r2SCAN+rVV10 predicts that Ta2VS6 in Cm has an average volume per atom of 19.2 Å3/atom.
hybrid DFT (HSE06) predicts that Sr₃Ga₈Sn(SeO₃)₁₆ in P1, No. 1 has a net magnetic moment μ of 0.00 Bohr magnetons per atom.
DFT (r2SCAN) gives the Ag₃CuS₂ (110) surface in I4₁/a, No. 88 (remark: perhaps lowered by a distortion) a surface formation energy of 0.32 J/m².
r2SCAN+U predicts that a (31-42) slab of grattarolaite (Fe₃O₃(PO₄)) in R3m, No. 160 (remark: may be polar) has a surface formation energy of 1.28 J/m².
DFT (r2SCAN) predicts that LaThPd₆ in P4/mmm, No. 123 has an E_form of -0.91 eV atom⁻¹.
a calculation of effective masses (r2SCAN on HSE06's structure, without spin-orbit coupling) gives SrCa₃O₄ in Pm-3m, No. 221 an energy separation between the highest and second-highest valence bands at the VBM k-point of 0.00 eV.
r2SCAN+rVV10, against HSE06's band edges predicts that Sb_Te in Te₃SeO₈ in P-1, No. 2 has an ionization energy of the deepest defect level, measured from the nearer band edge of 1.81 eV, a donor depth below Ec of 2.16 eV and a dopant acceptor ionisation energy from the valence-band edge of 1.81 eV.
HSE06 with spin-orbit coupling where it matters, at 300 K gives Ag2CdGeTeSe3 in P1 (carriers: holes) a HSE06 density-of-states hole mass mdh of 0.52 m_e.
DFT (r2SCAN) gives the epsilon-bismuth sesquioxide (110) surface (on: anion) a ΔE_H* (anion site) of 0.56 eV.
HSEsol predicts that magnesium telluride in Fm-3m, No. 225 has an average volume per atom of 25.6 Å3/atom. Experiment gives MgTe (P63mc) a volume of 32.42 Å³/atom (diffraction).
DFT (PBEsol) gives NiAs-type titanium monoantimonide a bulk modulus of 100 GPa.
DFT (PBEsol) predicts that Hf₃SiC in Cmcm, No. 63 has a net magnetic moment μ of 0.00 Bohr magnetons per atom.
r2SCAN+rVV10 gives Ba₁₀Bi₄O₃ in I4/mmm, No. 139 an average volume per atom of 33.9 Å3/atom.
r2SCAN, against HSE06's band edges gives Fe on Ga's site in AgZn3GaS5 in P1 a defect acceptor level above the valence band edge of 1.64 eV and an ionization energy of the deepest defect level, measured from the nearer band edge of 1.21 eV.
optB86b-vdW predicts that Pb₂IBrF₂ in P4/nmm, No. 129 has a theoretical density of 7.49 g cm⁻³ and an energy relative to the most stable decomposition products of 0 meV atom⁻¹.
r2SCAN, against HSE06's band edges predicts that Mg on In's site in InS in Pnnm has a defect acceptor level above the valence band edge of 0.72 eV, an ionization energy of the deepest defect level, measured from the nearer band edge of 0.72 eV, a photon energy ħω_max at the maximum of the defect emission band of 0.86 eV and a classical capture barrier height in the configuration coordinate diagram of 0.30 eV.